Li₂GeO₃ in Pna2₁, no. 33 by DFT-r2SCAN → volume per atom 10.5 Å³ per atom [experiment: Li2GeO3 (Cmc21): volume 10.66 Å³/atom (diffraction)]
MoCoP₂ in P6₃/mmc, no. 194 by isotropic Eliashberg theory in PBEsol → isotropic Migdal–Eliashberg critical temperature 1.4 K
NaGe₆As₆ in C2/m, no. 12 by r2SCAN+rVV10 → ΔH_f -0.10 eV atom⁻¹
CsCuBr₂ in I4̄m2, no. 119, temperature: 300 by PET-OMAD, anharmonic (SCPH) (on a structure that the potential relaxed and DFT didn't) → minimum static SCPH frequency in the supercell at room temperature with a machine-learning interatomic potential 21 cm⁻¹, static-limit frequency of the lowest-lying mode that doubles the unit cell, from SCPH at room temperature with a machine-learned force field 32 cm⁻¹, static frequency of the lowest-lying zone-centre optic mode, provided it is polar, at room temperature by SCPH with a machine-learning interatomic potential 56 cm⁻¹, σ^A(300 K) from SCPH using an ML potential 0.42, SCPH phonon free energy at room temperature using a machine learning interatomic potential -74.9 meV atom⁻¹, dynamical stabilization temperature (SCPH, machine-learned potential) 0.0 K
KSeO₂F in P2₁/m, no. 11 by DFT-r2SCAN → ΔH_f -1.65 eV atom⁻¹
PbO in Pbcm by r2SCAN, averaged at 300 K → average hole effective mass 2.301 m_0
Zn3Ge2Te5 in P3m1 by DFT-HSE06 → calculated min. direct gap 1.61 eV
GaRhO₃ in R3c, no. 161 by DFT-r2SCAN → Fröhlich polaron coupling constant α_e of conduction-band electrons 1.06, binding energy of the large electron polaron 61.6 meV, hole Fröhlich coupling constant α 1.27, large hole polaron binding energy 74.9 meV, average energy of the polar LO modes 58 meV, high-frequency dielectric constant ε_∞ used in the polaron model 7.60
NaZr₂CO₂ in P3̄m1, no. 164 by DFT-PBEsol → e-ph-limited resistivity at room temperature, minimised over current direction 17.66 μΩ cm, electrical resistivity anisotropy ratio (max/min) 64.45, ρ_ph(77 K) from Ziman's resistivity formula 1.83 μΩ cm, phonon-limited (1/ρ)(dρ/dT) at room temperature 0.45 % per K, τ_Drude(300 K) 10.1 fs, plasma frequency (PBEsol) 4.30 eV
CdIn₂I₈ in P3̄, no. 147 by rev-vdW-DF2 → volume per atom 45.6 Å³ per atom
In2O2ICl in Pmm2 by r2SCAN+rVV10 → conduction-band effective mass 0.29 m_0
Ga₂AlO₂ in P3̄m1, no. 164 by r2SCAN+rVV10 → calculated density 5.47 g cm⁻³, energy of cohesion 5.04 eV atom⁻¹, DOS at the Fermi level 0.128 per eV per atom
SbOCl in P2₁/m, no. 11 by the Bethe-Salpeter equation (on r2SCAN's bands) → lowest singlet exciton binding energy from the Bethe–Salpeter equation 0.377 eV, first bright exciton energy above S_1 0.000 meV, total oscillator strength per unit volume of the lowest-energy bright exciton 1.98 per nm³, first bright exciton's oscillator strength in its most strongly absorbed polarisation 5.9 per nm³
wurtzite GaN in P63mc by DFT-HSE06 → calculated min. direct gap 3.21 eV, calculated density 6.11 g cm⁻³, formation energy with respect to competing phases -554 meV atom⁻¹ [experiment: band gap 3.4 eV (2H), density 6.15 g/cm³ (wurtzite)]
NaZrMnH₆ in P6₃mc, no. 186 by DFT-r2SCAN → electronic contribution to the dielectric constant from r2SCAN 9.31
RbNbWO₆ in P2, no. 3 by DFT-r2SCAN → ΔH_f -2.59 eV atom⁻¹